First-principles data

CsRbCaFI3 (Imm2) by MS-B86bl → theoretical minimum direct band gap 4.258 eV
BiHgLiF6 (P3) by DD-RSH-CAM → theoretical minimum direct band gap 7.614 eV
Al5In2As6P (R3m) by HISS → theoretical minimum direct band gap 2.179 eV
TlSb2O4Br (P4/mmm) by M11 → theoretical minimum direct band gap 7.096 eV, median energy of optical excitations 11.24 eV
NaBaHgSb (F-43m), on the lattice of NaCaHgSb by HSE06 → theoretical minimum direct band gap 1.120 eV
Na2SiSeO6 (R3), +1.5% biaxial strain in the (11-20) plane by GW (G₀W₀@r2SCAN) → theoretical minimum direct band gap 6.042 eV
LiSbS2 (Pnma) by BEEF-vdW → theoretical minimum direct band gap 1.710 eV
Mg4SeTe3 (R3m), -2.4% biaxial strain in the (0001) plane by GW (G₀W₀@r2SCAN) → theoretical minimum direct band gap 3.431 eV
Sn3GeO8 (P-4m2), -1% biaxial strain in the (110) plane by GW (G₀W₀@r2SCAN) → theoretical minimum direct band gap 3.847 eV
SnHgCuAgTe4 (I-4), at 6 GPa by HSE12s → theoretical minimum direct band gap 0.526 eV
Pb4P2IBr (P2/m) by LC-ωPBE → theoretical minimum direct band gap 3.396 eV
HfZnN2 (R-3m) by r2SCAN → theoretical minimum direct band gap 3.021 eV
magnesium sulfide (MgS) (P63/mmc), on the lattice of MgSe by HSE06 → theoretical minimum direct band gap 3.532 eV
Li2RbSb (Fm-3m) by HSE06 → theoretical minimum direct band gap 2.125 eV, harmonic mean of the directional hole effective masses 0.241 m_e, single-crystal elastic constant C11 60.09 GPa, single-crystal elastic constant C12 7.21 GPa, single-crystal elastic constant C44 -1.95 GPa
Rb3Na2I5 (Immm) by r2SCAN+D3(BJ)-ATM → theoretical minimum direct band gap 4.093 eV
Ti3La4O12 (R-3) by r2SCAN → theoretical minimum direct band gap 3.437 eV; vs expt.: band gap 3.95 eV (powder, diffuse reflectance onset)
GaIn3P3As (Amm2), +3% biaxial strain in the (001) plane, other dimensions held by DD-r2SCANH → theoretical minimum direct band gap 0.872 eV
MgMoN2 (P63/mmc), +3% biaxial strain in the (0001) plane, other dimensions held by PBEsol → theoretical minimum direct band gap 1.505 eV
Si2CN4 (Aea2), -0.5% biaxial strain in the (001) plane by SCAN0 → theoretical minimum direct band gap 6.930 eV
RuPSe (P21/c), +2.25% biaxial strain in the (001) plane, other dimensions held by HSE06 → theoretical minimum direct band gap 1.530 eV, strain energy 21.92 meV atom⁻¹, ⟨σ_∥⟩ (tension positive) 9.215 GPa
carbon (C) (Fd-3m), -2.4% uniaxial strain along [111] by HSE06 → theoretical minimum direct band gap 6.785 eV; vs expt.: unstrained C (Fd-3m): smallest direct gap 7.3 eV (ultraviolet reflectance with Kramers-Kronig analysis)
Hg2MgTe3 (Cmc21) by CAM-B3LYP → theoretical minimum direct band gap 3.390 eV, modulus of rigidity (Hill average) 16.78 GPa, Young's modulus (Voigt–Reuss–Hill average) 44.27 GPa, Poisson's ratio from the Hill-averaged bulk and shear moduli 0.319, speed of sound (longitudinal, polycrystalline) 3.142 km/s, transverse sound velocity v_t of the polycrystalline aggregate 1.618 km/s
HfSn3S3Se5 (P3m1), +1.5% uniaxial strain along [11-20], other dimensions held by HSE06+D3(BJ) → theoretical minimum direct band gap 1.518 eV, strain energy 2.108 meV atom⁻¹, uniaxial stress σ (positive in tension) 1.881 GPa
Mg3NBi (Pm-3m), at 5 GPa by LDA → theoretical minimum direct band gap 0.963 eV